With DFT-HSE06, we obtain for hexagonal ScAuIn (P6̄2m, No. 189) a computed bandgap of 0.00 eV.

Calculations on tetragonal W₃MoO₁₂ (I4mm, No. 107) (-1% biaxial strain in the (110) plane) with evGW0@PBEsol yield a computed bandgap of 1.37 eV.

With HISS, we obtain for orthorhombic LaYNi₄Si₄ (Cmmm, No. 65) a computed bandgap of 0.00 eV.

With PBEsol+DMFT, we obtain for tetragonal Ni₂Ag₃ (I4/mmm, No. 139) a computed bandgap of 0.00 eV.

Calculations on tetragonal NaInGa₄Se₈ (P4̄2m, No. 111) with PBEsol0 yield a computed bandgap of 2.11 eV.

As measured, Ca3GeO (Imma) has an optical gap of 0.8 eV (from a Tauc plot for a direct gap, at room temperature, by diffuse reflectance, on a pressed powder). With TASK, we obtain for orthorhombic Ca₃GeO (Imma, No. 74) (-1% uniaxial strain along [100]) a computed bandgap of 0.86 eV.

Calculations on monoclinic LaYFe₂CSi₂ (Cm, No. 8) (-2.4% uniaxial strain along [010]) with HSE03 yield a computed bandgap of 0.00 eV.

With DD-PBE0, we obtain for tetragonal BeCaO₂ (I4̄2d, No. 122) (+1% biaxial strain in the (001) plane) a computed bandgap of 7.51 eV.